crystal	space group	case	method	remark	result	lab value
Cs2NbOCl5	I4mm	Se substituting for Cl (site 1 of 2), 1 in 20	DFT-HSE06	-	computed widest gap near the Fermi level 1.788 eV; computed gap between filled and empty levels 1.788 eV; net spin moment of the cell 1 μB; largest spin moment on one atom 0.664 μB	-
Cd3Hg4ZnS8	Pm	neutral S vacancy (site 4 of 8), 32-atom cell	B3LYP	-	computed widest gap near the Fermi level 2.127 eV; computed gap between filled and empty levels 2.127 eV	-
tetragonal NbNiO4	I4_1md, No. 109	-	DFT-HSE06	-	computed widest gap near the Fermi level 2.149 eV; computed gap between filled and empty levels 2.149 eV; largest spin moment on one atom 1.050 μB	-
trigonal Sn4HfS6Se4	P3m1, No. 156	neutral S monovacancy (V(S)) (site 4 of 6), 45-atom cell	HSE06+D3(BJ)	-	computed widest gap near the Fermi level 1.026 eV; computed gap between filled and empty levels 1.026 eV	-
monoclinic Pb7SSe4Te2	C2/m, No. 12	neutral interstitial Li atom (Li(i)), 42-atom cell	r2SCAN+rVV10	-	computed widest gap near the Fermi level 0.642 eV; computed gap between filled and empty levels 0.000 eV	-
majindeite (Mo3Mg2O8)	-	-	DFT-HSE06	doubtful: this method may have relaxed the cell to another structure than the given one	computed widest gap near the Fermi level 1.929 eV; computed gap between filled and empty levels 1.929 eV	-
Ga2Al2BN5	Imm2	-	DD-r2SCANH	-	computed widest gap near the Fermi level 5.015 eV; computed gap between filled and empty levels 5.015 eV	-
orthorhombic AlNiScO4	Imma, No. 74	-	DFT-HSE06	not the ground state	computed widest gap near the Fermi level 4.600 eV; computed gap between filled and empty levels 4.600 eV; largest spin moment on one atom 1.731 μB	-
monoclinic Al3In3PAs5	Pm, No. 6	Te-for-As substitution (Te(As)) (site 3 of 5), 1 in 10	DFT-HSE06	-	computed widest gap near the Fermi level 1.251 eV; computed gap between filled and empty levels 0.000 eV	-
hexagonal Ta2Ba4O9	P6_3/m, No. 176	-	r2SCAN0	-	computed widest gap near the Fermi level 6.643 eV; computed gap between filled and empty levels 6.643 eV	-
monoclinic Al4GaIn3N8	Cm, No. 8	neutral N monovacancy (V(N)) (site 2 of 8), 32-atom cell	DFT-HSE06	-	computed widest gap near the Fermi level 1.711 eV; computed gap between filled and empty levels 0.000 eV	-
orthorhombic Ge3GaSi32	Fmm2, No. 42	-	DFT-r2SCAN	-	computed widest gap near the Fermi level 0.308 eV; computed gap between filled and empty levels 0.000 eV	-
MgMnIn4S8	R3m	P substituting for S (next to 3 In and 1 Mg), 1 in 16	DFT-HSE06	not the ground state	computed widest gap near the Fermi level 0.724 eV; computed gap between filled and empty levels 0.000 eV; net spin moment of the cell 9 μB; largest spin moment on one atom 4.444 μB	-
Ba2InSbSe5	P21	Al substituting for In, 25% Al	DFT-HSE06	-	computed widest gap near the Fermi level 1.433 eV; computed gap between filled and empty levels 1.433 eV	undoped Ba2InSbSe5 (orthorhombic): band gap = 1.92 eV
4H-SiC	P6_3mc, No. 186	Au-for-Si substitution (Au(Si)) (site 2 of 2), 1 in 16	DFT-HSE06	-	computed widest gap near the Fermi level 0.986 eV; computed gap between filled and empty levels 0.000 eV	undoped SiC (4H, P63mc): band gap = 3.26 eV (below 5 K)
Fe2Ge3	P-4c2	-	HSEsol	-	computed widest gap near the Fermi level 0.644 eV; computed gap between filled and empty levels 0.644 eV	-
CdZn5Te6	P3m1	Al substituting for Zn (site 4 of 5), 1 in 15	DFT-r2SCAN	-	computed widest gap near the Fermi level 1.181 eV; computed gap between filled and empty levels 0.000 eV	-
tetragonal MgKRbCl4	I4mm, No. 107	Bi-for-Mg substitution (Bi(Mg)), 1 in 5	DFT-HSE06	-	computed widest gap near the Fermi level 2.592 eV; computed gap between filled and empty levels 1.828 eV; net spin moment of the cell 1 μB; largest spin moment on one atom 0.384 μB	-
orthorhombic SnZnPAs	I2_12_12_1, No. 24	Be-for-Zn substitution (Be(Zn)), 1 in 8	DFT-HSE06	-	computed widest gap near the Fermi level 1.266 eV; computed gap between filled and empty levels 1.266 eV	-
monoclinic Si4C	C2, No. 5	-	DD-r2SCANH	-	computed widest gap near the Fermi level 1.112 eV; computed gap between filled and empty levels 1.112 eV	Si0.8C0.2 (alloy, amorphous): band gap = 2.0 eV (film, plasma-deposited from SiH4 and C2H4)
B3PAsSb	Cm	-	HSEsol	-	computed widest gap near the Fermi level 1.225 eV; computed gap between filled and empty levels 1.225 eV	-
beta-B3Si	-	Rh-for-Si substitution (Rh(Si)) (site 1 of 2), 1 in 8	r2SCAN+rVV10	-	computed widest gap near the Fermi level 0.220 eV; computed gap between filled and empty levels 0.220 eV	undoped B3Si (Imma): band gap = 2.0 eV (diffuse reflectance)
Sr2CoWO6	P21/c	V substituting for W, 1 in 4	LC-ωPBE	doubtful	computed widest gap near the Fermi level 5.994 eV	-
wolframite-type MoMgO4	P2/c, No. 13	Ag-for-Mo substitution (Ag(Mo)), 25% Ag	MS1	-	computed widest gap near the Fermi level 0.971 eV; computed gap between filled and empty levels 0.032 eV	MoMgO4 (C2/m): optical gap = 4.97 eV (the energy at which the edge's Urbach tails converge, from 100 to 500 K, by optical absorption, on a single crystal)
LiNbO3-type TiZnO3	-	Mg-for-Zn substitution (Mg(Zn)), 1 in 8	DFT-HSE06	-	computed widest gap near the Fermi level 4.612 eV; computed gap between filled and empty levels 4.612 eV	undoped TiZnO3 (R-3): band gap = 3.06 eV
monoclinic PtCuSr3O6	C2/c, No. 15	-	HSE12	not the ground state; doubtful	computed widest gap near the Fermi level 3.902 eV	-
cubic Au2RbCs	Fm-3m, No. 225	Ba-for-Cs substitution (Ba(Cs)), 1 in 8	DFT-HSE06	-	computed widest gap near the Fermi level 0.677 eV; computed gap between filled and empty levels 0.000 eV	-
orthorhombic GaBiO3	Pnma, No. 62	neutral Ga antisite on the Bi site (Ga(Bi)), 40-atom cell	DD-PBE0+SOC	-	computed widest gap near the Fermi level 3.325 eV; computed gap between filled and empty levels 3.325 eV	-
monoclinic Al2S3	C2/m, No. 12	neutral Al antisite on the S site (Al(S)) (site 3 of 3), 60-atom cell	AM05	doubtful	computed widest gap near the Fermi level 0.410 eV	undoped Al2S3 (wurtzite): band gap = 4.1 eV (298 K)
triclinic BiNiAsO5	P-1, No. 2	neutral Ni antisite on the As site (Ni(As)), 32-atom cell	DD-r2SCANH	doubtful	computed widest gap near the Fermi level 1.715 eV	-
rhombohedral CuK4RbSb2	R-3m, No. 166	-	DFT-HSE06	-	computed widest gap near the Fermi level 1.482 eV; computed gap between filled and empty levels 1.482 eV	-
In8TeS2Se5	-	ultrathin sheet	HISS	-	computed widest gap near the Fermi level 2.593 eV; computed gap between filled and empty levels 2.593 eV	-